Computed values

DFT (PBEsol) run on La2FeIr4Sn3 in P-4m2, No. 115 finished: vt (polycrystal) = 1.778 km/s, Debye temperature from elastic wave velocities = 218.3 K
DFT (r2SCAN) run on BaSrPb2Se4 in P2/m, No. 10 finished: vt (polycrystal) = 2.036 km/s, Debye temperature from elastic wave velocities = 212.9 K
SevenNet-0 (machine-learned potential) run on YCu2BiO2Se2 in Cm finished: vt (polycrystal) = 1.788 km/s, Debye temperature from elastic wave velocities = 232.6 K
DFT (PBEsol) run on MnCo2In3 in P4/mmm, No. 123 finished: vt (polycrystal) = 2.404 km/s, Debye temperature from elastic wave velocities = 323.0 K
DFT (PBEsol) run on UAsSe in P4/nmm, No. 129 finished: vt (polycrystal) = 2.225 km/s, Debye temperature from elastic wave velocities = 268.1 K
DFT (r2SCAN) run on HfSnGe2O8 in C2/m, No. 12 finished: vt (polycrystal) = 4.075 km/s, Debye temperature from elastic wave velocities = 611.4 K
DFT (PBEsol) run on NaCaClBr2 in Cmcm, No. 63 finished: vt (polycrystal) = 1.613 km/s, Debye temperature from elastic wave velocities = 179.6 K
DFT (r2SCAN) run on V2MnPd9 in P4/mmm, No. 123, keeping the Nb2MnPd9 lattice finished: vt (polycrystal) = 2.490 km/s, Debye temperature from elastic wave velocities = 334.6 K
hybrid DFT (HSE06) run on KGdSeS in P2/m, No. 10 finished: vt (polycrystal) = 2.401 km/s, Debye temperature from elastic wave velocities = 259.8 K
DFT (PBEsol) run on K2PdH3Cl in Amm2, No. 38 finished: vt (polycrystal) = 1.841 km/s, Debye temperature from elastic wave velocities = 228.3 K
DFT (r2SCAN) run on IrMn in P4/mmm, No. 123 finished: vt (polycrystal) = 2.772 km/s, Debye temperature from elastic wave velocities = 382.1 K
DFT (r2SCAN) run on Rb2LaYTe4 in P2/m, No. 10 finished: vt (polycrystal) = 1.873 km/s, Debye temperature from elastic wave velocities = 181.7 K
DFT (r2SCAN) run on chromium titanium aluminum carbide (TiCr2AlC2) in P63/mmc, No. 194 finished: vt (polycrystal) = 4.850 km/s, Debye temperature from elastic wave velocities = 710.9 K
hybrid DFT (HSE06) run on Lu2Ni2O7 in Fd-3m, No. 227 finished: vt (polycrystal) = 3.956 km/s, Debye temperature from elastic wave velocities = 601.3 K
DFT (PBEsol) run on NbMnPd6 in P4/mmm, at 10 GPa finished: vt (polycrystal) = 3.030 km/s, Debye temperature from elastic wave velocities = 418.4 K
DFT (PBEsol) run on WFeCo6 in P4/mmm, No. 123 (remark: not the ground state) finished: vt (polycrystal) = 3.695 km/s, Debye temperature from elastic wave velocities = 554.7 K
DFT (r2SCAN) run on MnAl2B2 in P4/mbm, No. 127 finished: vt (polycrystal) = 4.562 km/s, Debye temperature from elastic wave velocities = 701.4 K
DFT (PBEsol) run on TaMnNiRh in I-4m2, on the lattice of TaMnIrRh finished: vt (polycrystal) = 2.408 km/s, Debye temperature from elastic wave velocities = 330.8 K
PET-OMat-S (machine-learned potential) run on SrLaZn2Si2 in C2/c, No. 15 finished: vt (polycrystal) = 3.090 km/s, Debye temperature from elastic wave velocities = 355.7 K
DFT (r2SCAN) run on In2GaPAs2 in I-4m2 finished: vt (polycrystal) = 2.628 km/s, Debye temperature from elastic wave velocities = 295.3 K
DFT (PBEsol) run on K2PbHfSe4 in P2/m, No. 10 finished: vt (polycrystal) = 2.004 km/s, Debye temperature from elastic wave velocities = 217.9 K
DFT (PBEsol) run on VPd3 in P63/mmc, No. 194 finished: vt (polycrystal) = 2.644 km/s, Debye temperature from elastic wave velocities = 366.1 K; vs measured: VPd3 (I4/mmm): transverse speed of sound 2.66 km/s (by ultrasonic measurement, on a polycrystal)
DFT (PBEsol) run on NbFe2Ni5 in I4/mmm, No. 139 finished: vt (polycrystal) = 3.204 km/s, Debye temperature from elastic wave velocities = 474.3 K
PET-OMat-S (machine-learned potential) run on CrAg3Te4 in Imm2, No. 44 finished: vt (polycrystal) = 0.848 km/s, Debye temperature from elastic wave velocities = 90.76 K
DFT (PBEsol) run on BaAg2HfSe4 in I222 finished: vt (polycrystal) = 1.174 km/s, Debye temperature from elastic wave velocities = 131.8 K
DFT (PBEsol) run on MgCd2HgS4 in I-42m, No. 121 finished: vt (polycrystal) = 1.860 km/s, Debye temperature from elastic wave velocities = 215.4 K
PET-MAD-S 1.6 (machine-learned potential) run on Rb2PdSSe in C2/m, No. 12, C2/m ordered phase, 50% dissimilar pairs finished: vt (polycrystal) = 1.913 km/s, Debye temperature from elastic wave velocities = 209.4 K
DFT (PBEsol) run on Sr2AuBiO6 in C2/m, No. 12 finished: vt (polycrystal) = 2.058 km/s, Debye temperature from elastic wave velocities = 279.4 K
optB88-vdW run on GaBN2 in R3m, No. 160 finished: vt (polycrystal) = 4.964 km/s, Debye temperature from elastic wave velocities = 793.2 K
MACE-MPA-0 (machine-learned potential) run on AgZnNbO4 in C2, No. 5, C2 ordered phase finished: vt (polycrystal) = 2.334 km/s, Debye temperature from elastic wave velocities = 326.8 K
DFT (PBEsol) run on UCoGa in P-62m, No. 189 finished: vt (polycrystal) = 2.086 km/s, Debye temperature from elastic wave velocities = 278.1 K
PET-MAD-S 1.6 (machine-learned potential) run on CaCu2SiSe3Te in Amm2, Cm order with 41% unlike pairs finished: vt (polycrystal) = 1.931 km/s, Debye temperature from elastic wave velocities = 223.2 K